crystal; space group; theory; volume per atom [Å³/atom]; lab value
zinc-blende boron phosphide; -; BLYP; 12.1; volume = 11.77 Å³/atom (diffraction)
hexagonal Ti2Ga; #194; optB88-vdW; 16.0; volume = 16.15 Å³/atom (diffraction)